Computed values

Within DFT-PBEsol, HfO2 (space group P42/nmc) (+1% uniaxial strain along [001]) is found to have a lattice constant a of 3.561 Å, a lattice constant c of 5.196 Å, a density of 10.61 g/cm³, a mean distance to the nearest neighbour of 2.063 Å, a shortest distance from Hf to its first shell of neighbours of 2.063 Å and a longest distance from Hf to its first shell of neighbours of 2.365 Å. When unstrained HfO2 (phase not stated) is measured, the density is 10.2 g/cm³. Ca2LaNbO6 (space group Fm-3m, No. 225) was studied in DFT-PBE (remark: doubtful: it includes the strain energy of another functional's geometry), where its formation energy equals -2.81 eV/atom. Within GFN1-xTB (tight binding), LiC6 (space group P6/mmm, No. 191) (+3% (0001) biaxial strain) (remark: without LO-TO splitting) is found to have a highest zone-center phonon frequency of 1188 cm-1. When unstrained LiC6 (P6/mmm) is measured, the highest zone-centre phonon is 1595 cm⁻¹ (Raman). Within DFT (LDA), bcc Ni is found to have a density of states within about 0.2 eV of the Fermi level of 1.876 states/eV per atom, a mean Fermi velocity of 2.409 10⁵ m/s, a spin polarisation near the Fermi level of -64.51 % and a largest spin moment on one atom of 0.571 μB. In experiments on Ni (Fm-3m), the ordered moment is 0.62 μB (for Ni, neutron scattering). Within GFN1-xTB (tight binding), hcp Ru (space group P63/mmc) (+2% biaxial strain in the (0001) plane) is found to have a lowest optical phonon at the zone centre (negative if imaginary) of 153.6 cm⁻¹. MoWSe4 (space group P-6m2, No. 187) was studied in MS2, where its computed smallest direct gap equals 1.310 eV. Measurements on MoWSe4 (alloy, P63/mmc) find a smallest direct gap of 1.6 eV (80 K, reflectance). rhombohedral perovskite AlLaO3 was studied in DFT-PBEsol, where its density equals 6.583 g/cm³, its mean distance to the nearest neighbour equals 2.016 Å, its lattice constant a equals 5.353 Å, its lattice constant c equals 13.05 Å and its mean distance from the La site to its 6 nearest neighbours equals 2.578 Å. When AlLaO3 (R-3c) is measured, the density is 6.532 g/cm³ (perovskite, from unit-cell volume) and a = 3.79 Å (rhombohedrally distorted perovskite, pseudo-cubic cell). In4Ga3P6As (space group Cm, No. 8) was studied in DFT (r2SCAN), where its mean electron effective mass equals 0.09 m_e. Au2Sb (space group P4/nmm, No. 129) was studied in vdW-DF2, where its density of states within about 0.2 eV of the Fermi level equals 0.482 states/eV per atom. Within PET-MAD-S 1.6 (machine-learned potential), a nanosheet of NaSbBr4 is found to have a mean in-plane Young's modulus of the sheet of 15.81 N/m. HfMo3N4 (space group P2/m, No. 10) (+6.75% shear deformation between [001] and [010]) was studied in MS2, where its density of states within about 0.2 eV of the Fermi level equals 0.415 states/eV per atom. Ge2VSbS5 (space group P3m1, No. 156) was studied in HSEsol, where its largest spin moment on one atom equals 1.839 μB. WVC (space group Pna21, No. 33) was studied in PET-OMat-S (machine-learned potential), where its volume equals 11.8 Å³/atom. ScInGa2O6 (space group P-3m1, No. 164) (-1% (0001) biaxial strain) was studied in DFT-PBEsol, where its energy relative to the unstrained cell equals 2.490 meV/atom and its mean in-plane stress, positive in tension equals -3.272 GPa. Bi2CuO4 (space group I4/mmm, No. 139) was studied in DFT-PBEsol, where its density equals 9.552 g/cm³, its mean distance to the nearest neighbour equals 2.173 Å, its lattice constant a equals 3.917 Å, its lattice constant c equals 12.36 Å and its mean distance from the Bi site to its 4 nearest neighbours equals 2.333 Å. Experiment gives Bi2CuO4 (kusachiite, P4/ncc) a density of 8.5 g/cm³. K4CdAs2 (space group R-3m, No. 166) was studied in DFT (r2SCAN), where its hole mass (harmonic mean over directions) equals 2.046 m_e. A nanosheet of GeSb2S4 was studied in rev-vdW-DF2 (remark: doubtful), where its ionization energy equals 6.19 eV. Within PET-OMat-S (machine-learned potential), BAl3PSbAs2 (space group Amm2, No. 38) is found to have a volume of 21.7 Å³/atom. CdSn3O4 (space group Pmm2) was studied in r²SCAN+rVV10 (remark: doubtful), where its density of states within about 0.2 eV of the Fermi level equals 0.062 states/eV per atom. Within DFT-PBEsol, nitratine (NaNO3) (remark: without LO-TO splitting) is found to have a highest zone-center phonon frequency of 1412 cm-1. As measured, NaNO3 (R-3c) has a highest zone-centre phonon of 1384 cm⁻¹ (powder, film, micro-Raman). Within DFT (r2SCAN), Ce3ZrO8 (space group P4/mmm, No. 123) (initial structure: P4/mmm) is found to have a computed band gap of 2.28 eV. Within DFT-PBE, WMo (space group Cmme, No. 67) ((010) in-plane biaxial strain of +2%, no out-of-plane cell relaxation) is found to have a mean distance to the nearest neighbour of 2.766 Å, a shortest distance from Mo to its first shell of neighbours of 2.766 Å and a longest distance from Mo to its first shell of neighbours of 2.802 Å. α-quartz SiO2 (space group P3121) (+1.5% biaxial strain in the (0001) plane, other dimensions held) was studied in DFT (r2SCAN), where its computed smallest direct gap equals 6.440 eV. As measured, unstrained SiO2 (P42/mnm) has an optical gap of 8.75 eV (single crystal, 290 K, optical absorption threshold). Within DFT-PBEsol, Cu3Au-type PtNi3 is found to have a net magnetic moment of 0.59 μB/atom. Measurements on it find a saturation moment per atom of 0.415 μB (Cu3Au type, 0 K, ordered state). Within DFT-PBEsol, wurtzite ZnTe (space group P63mc, No. 186) (uniaxially strained by -3% along [0001]) is found to have a lowest optical phonon at the zone centre (negative if imaginary) of 35.57 cm⁻¹. Within DFT-PBEsol, Pb2Bi (space group P6/mmm, No. 191) is found to have a volume of 30.8 Å³/atom. AuCuSn2 (space group P-3m1, No. 164) was studied in optB88-vdW, where its volume equals 21.7 Å³/atom. WSe3 (space group P6/mmm) was studied in PET-MAD-S 1.6 (machine-learned potential), where its volume equals 31.2 Å³/atom. A nanosheet of Pb2Sn2I7Br (+4% equibiaxial in-plane strain) was studied in hybrid DFT (HSE06), where its electron affinity equals 4.15 eV. RuCd2Al (space group Pm, No. 6) was studied in MACE-MPA-0 (machine-learned potential) (remark: without LO-TO splitting), where its highest zone-center phonon frequency equals 335 cm-1. In2ScGaO6 (space group R3, No. 146) (uniaxially strained by -1.6% along [11-20]) was studied in PET-OMat-S (machine-learned potential), where its energy relative to the unstrained cell equals 1.891 meV/atom and its uniaxial stress, positive in tension equals -3.069 GPa. CuZr (space group R-3m, No. 166) was studied in DFT-PBE (remark: doubtful: it includes the strain energy of another functional's geometry), where its formation energy equals 0.18 eV/atom.